{"formula": "beta-magnesium molybdate", "xc": "optB86b-vdW", "calculated widest DOS gap near the Fermi level E_F [eV]": 3.739, "calculated energy gap between occupied and unoccupied states [eV]": 3.739, "measured": "optical gap = 4.97 eV (the energy at which the edge's Urbach tails converge, from 100 to 500 K, by optical absorption, on a single crystal)"}